Computed values

With r2SCAN meta-GGA, we obtain for Zn4Sn4O11 in P1 a net magnetization of 0.0 μ_B/atom.
Calculations on a (001) slab of Er4Ni3Si in Pmm2 with r2SCAN meta-GGA yield a r2SCAN molecular adsorption energy of NH3 of -0.84 eV.
With r2SCAN meta-GGA, we obtain for Ta24W7Co in Fmmm a mean atomic volume of 17 Å³/atom.
Calculations on chalcopyrite beryllium silicon nitride with r2SCAN meta-GGA yield a bulk elastic modulus of 238 GPa.
Calculations on a (100) slab of Rb4In2S5 in P-1 with r2SCAN meta-GGA yield a r2SCAN molecular adsorption energy of H2 of -0.07 eV.
With the study of a defect (r²SCAN+rVV10, against HSE06's band edges), we obtain for Tl_Sn in tin(II) oxide (SnO) in Pmn2_1 a formation energy of the defect with the Fermi level at mid-gap, under growth conditions that favour it of 0.69 eV.
With r2SCAN meta-GGA, we obtain for Ca3Pt4Cd8 in Fm-3m a ΔH_f of -0.6 eV atom⁻¹.
Calculations on Y11Mg9Cu4 in Cmmm with r2SCAN meta-GGA yield a G-modulus of 22 GPa and an elastic modulus (E) of 58 GPa.
Calculations on ZrPd2 in I4/mmm with r2SCAN meta-GGA yield a bulk elastic modulus of 162 GPa.
Calculations on RbLuO2 in R-3m with r2SCAN meta-GGA yield a bulk elastic modulus of 94 GPa.
With HSE06 hybrid DFT, we obtain for Ca3Cu12NiSn16O48 in Fmm2 (remark: the magnetic order is undecided) a maximum local magnetic moment of 1.63 Bohr magnetons, a magnetization of 0.13 T and an energy by which FM order is favored over the best competing order of -2 meV per magnetic atom.
In the lab, Co0.75Mn0.25 (alloy, Fm-3m) shows a saturation moment per atom of 0.5 μB (magnetisation). With r2SCAN meta-GGA, we obtain for MnCo3 in Pm-3m a net magnetization of 2.2 μ_B/atom.
Calculations on a dilute Co solute in Ru7B3 in P6_3mc with r2SCAN meta-GGA yield a solution energy of Co of 0.08 eV, a solution enthalpy ΔH_sol of Co at the solid solubility limit of 0.08 eV and a change in crystal volume on incorporating a single cobalt impurity of -2.5 Å^3.
Calculations on Mn7F16 in C2/m with r²SCAN+U yield a G-modulus of 22 GPa and an elastic modulus (E) of 59 GPa.
Calculations on a neutral Se vacancy in ZrAsSe in P4/nmm with r²SCAN+rVV10 yield a vacancy-induced change in total magnetic moment of 0.00 Bohr magnetons.
With r2SCAN meta-GGA, we obtain for holmium digermanate pyrochlore a bulk elastic modulus of 223 GPa.
Calculations on Ni5Pt in Cmmm with r2SCAN meta-GGA yield a net magnetization of 0.7 μ_B/atom.
Calculations on (NO2)8TaSb7F48 in Immm with HSE06 hybrid DFT yield a calculated VBM–CBM gap of 5.8 eV.
With r2SCAN meta-GGA, we obtain for Ba4Cu40P16O in P1 (spin-restricted) a calculated density of 6.93 g/cm^3, a cohesion energy of 3.92 eV atom⁻¹ and a N(E_F) of 0.217 per eV per atom.
With r2SCAN meta-GGA, we obtain for Au2Cd3 in P-3m1 a ΔH_f of -0.2 eV atom⁻¹.
With the study of doping limits (r²SCAN+rVV10, against HSE06's band edges), we obtain for MgBeSi2P4 in I-4 an n-type doping limit below the conduction band minimum of -0.22 eV and a p-type Fermi-level pinning energy above the valence-band maximum of 0.83 eV.
Calculations on TiTaSi in Fddd with r2SCAN meta-GGA yield a mean atomic volume of 16 Å³/atom.
With DD-r²SCANH with spin-orbit coupling, we obtain for CdAlPSe in R3m an E_g^dir − E_g (DD-r2SCANH) of 0.00 eV.
Calculations on O_i in Fe9Co7 in Pm-3m with r2SCAN meta-GGA (remark: with a doubt in its output) yield an E_bind (single O interstitial) of 0.06 eV.